DFT results

crystal  symmetry  system  method  remark  result  experiment
B12BaY  Fm-3m  -  r²SCAN  -  mean imaginary part of the interband dielectric function from 800 to 2500 nm 8.5  -
RhTe5  Cmmm  -  r2SCAN+rVV10  -  density of states at the Fermi energy including spin-orbit interaction 0.38 per eV per atom  -
Bi2FeLa4  I4/mmm  -  r2SCAN+rVV10  -  product of resistivity and electron mean free path along the least favourable axis 28.0 ×10⁻¹⁶ Ω m²; spin polarization of the current -13 %  -
GaNa2O3Rb  Cmcm  -  r²SCAN  -  number of electrons in occupied 4p states per Rb atom 5.9; VBM-referenced center of mass of the occupied Rb 4p partial DOS -9.82 eV; number of electrons in occupied 4s states per Ga atom 0.6; VBM-referenced center of mass of the occupied Ga 4s partial DOS -6.11 eV; number of electrons in occupied 4p states per Ga atom 0.9; VBM-referenced center of mass of the occupied Ga 4p partial DOS -2.48 eV  -
CaMgIn6  P4/mmm  -  r²SCAN  -  lightness (L*) 94; a* 1; CIELAB b* (+ yellow, − blue) 2; C* 2  -
F8MnTl2  P-1  -  r2SCAN+U  -  density of states at the Fermi energy including spin-orbit interaction 0.06 per eV per atom  -
Ca2CuN  Cmcm  -  r²SCAN  -  ε2^inter(0.5 eV) 0.76; ε2^inter(0.75 eV) 0.32; ε2^inter(1 eV) 7.1; ε2^inter(1.25 eV) 21; ε2^inter(1.5 eV) 13; ε2^inter(2 eV) 9.5  -
F6NaReTl  P-31c  -  r²SCAN  -  total magnetic moment per atom 0.00 μ_B/atom  -
Li2Th(AsO4)2  P21/c  -  r²SCAN  -  C11 92.7 GPa; C12 50.5 GPa; C13 49.5 GPa; C22 107 GPa; C23 37.0 GPa; C33 153 GPa  -
Cu3LaO4  Pm-3n  -  r2SCAN+U  -  enthalpy of formation -1.62 eV/atom  -
Ca2MnZrO6  P21/c  -  r2SCAN+U  -  Mn quadrupolar coupling constant CQ (absolute value) 2.46 MHz; max. NQR freq. (Mn) 0.655 MHz; Zr-site Vzz -1.28 ×10²¹ V/m²; Zr-site field-gradient asymmetry parameter 0.84; Zr quadrupolar coupling constant CQ (absolute value) 5.45 MHz; max. NQR freq. (Zr) 1.48 MHz  -
Hf2Ir  I4/mcm  -  r²SCAN  -  density of electronic states at εF 0.86 per eV per atom  -
Ba4Cu2O9Sc2  Fmmm  -  r2SCAN shifted to the HSE06 gap  -  a-axis refractive index at 589 nm 1.99; refractive index n along [010] at λ = 589 nm 3.06; refractive index along the c axis at 589 nm 2.39  -
At4CuIn  I-4  -  r2SCAN+rVV10  -  Cu-site Vzz -0.45 ×10²¹ V/m²; Cu-site field-gradient asymmetry parameter 0.00; Cu quadrupolar coupling constant CQ (absolute value) 2.42 MHz; max. NQR freq. (Cu) 1.21 MHz; In-site Vzz 0.47 ×10²¹ V/m²; In-site field-gradient asymmetry parameter 0.00  -
SrCa2LaAu4  R-3m  -  r²SCAN  -  average volume per atom 25.4 Å^3/atom  -
Zr5GaBi3  P63/mcm  -  r²SCAN  -  density of states at the Fermi energy including spin-orbit interaction 0.32 per eV per atom  -
type-IV clathrate silicon  P6/mmm  -  r²SCAN  -  average volume per atom 23.2 Å^3/atom  Si (Fd-3m): volume 20.02 Å³/atom (diffraction)
Br2CsRe3S4  P21/c  -  r2SCAN+rVV10  -  effective mass of holes at 4° to the a-axis 2.1 m0; valence-band hole effective mass at an angle of 4° to the reciprocal axis c* 22 m0  -
Ba2PdCuBi2  P-6m2  -  r2SCAN+rVV10  -  bulk modulus B 49 GPa  -
Ni4IrPt4  I4/mmm  -  r²SCAN  -  bulk modulus B 244 GPa  -
CaCl6MgTl2  C2/m  -  r2SCAN+rVV10  -  number of electrons in occupied 6s states per Tl atom 2.0; VBM-referenced center of mass of the occupied Tl 6s partial DOS -2.68 eV; number of electrons in occupied 6p states per Tl atom 0.7; number of electrons in occupied 3p states per Cl atom 5.7; VBM-referenced center of mass of the occupied Cl 3p partial DOS -1.56 eV  -
Al2GeO6Pb  C2/c  -  r2SCAN shifted to the HSE06 gap + SOC  -  refractive index (589 nm, nearly ⊥ bc plane) 1.84; refractive index n along [010] at λ = 589 nm 1.85; refractive index at 589 nm at 9° to the c axis 1.92  -
Ca3HfO9Si2  P21/c  -  r2SCAN shifted to the HSE06 gap  -  n∞ 1.73; high-frequency dielectric constant 3.00; real part of the complex refractive index at 589 nm 1.75; long-wavelength birefringence 0.015; Δn(589 nm) 0.016; Abbe's number 58  -
BeCdP4Sn2  I-4  119Sn Mössbauer parameters  r²SCAN  -  mean isomer shift δ with respect to CaSnO3 or SnO2 1.64 mm/s  -
AgCl6MgMn  P-31c  -  r2SCAN+U  -  product of resistivity and electron mean free path along the least favourable axis 126 ×10⁻¹⁶ Ω m²; spin polarization of the current 100 %  -
Ag4MgPd4  I4/mmm  -  r²SCAN  -  nearest-neighbour Pd–Ag distance 2.79 Å; nearest-neighbour Mg–Pd distance 2.80 Å  -
AgCaIn4  Cmcm  -  r²SCAN  metallic, and in good metals electrons carry most of the heat  B/G 2.51; speed of sound (longitudinal) 3.40 km/s; S-wave velocity VS 1.74 km/s; mean sound velocity vm 1.94 km/s; Debye temperature θD 199 K; minimum lattice thermal conductivity κ_min 0.45 W/(m K)  -
O7P2SnZn  P-1  -  r²SCAN  -  C11 69.6 GPa; C12 35.0 GPa; C13 14.2 GPa; C22 127 GPa; C23 30.0 GPa; C33 29.0 GPa  -
cobalt(III) fluoride  I4/mcm  -  r2SCAN+U  -  enthalpy of formation -2.11 eV/atom  CoF3 (R-3c): formation enthalpy -187 kcal/mol (single crystal, 298 K)
PdTa4W3  Pmmm  -  r²SCAN  -  number of electrons in occupied 5d states per Ta atom 3.9; occupied Ta 5d band center relative to the Fermi level -2.50 eV; number of electrons in occupied 5d states per W atom 5.1; occupied W 5d band center relative to the Fermi level -2.25 eV; number of electrons in occupied 4d states per Pd atom 9.1; occupied Pd 4d band center relative to the Fermi level -4.30 eV  -
AsLa4SbTe2  P2/m  -  r2SCAN+rVV10  -  C44 51.9 GPa; C55 51.2 GPa; C66 36.6 GPa; C15 -22.5 GPa; C25 22.8 GPa; C35 0.0 GPa  -
BiNaO8SeW  I-4  -  r²SCAN  -  energy above the ground-state hull 0.0 meV/atom; crystal binding energy relative to isolated atoms 4.68 eV/atom; calculated density 6.61 g/cm³; formation energy with SOC -1.583 eV/atom  -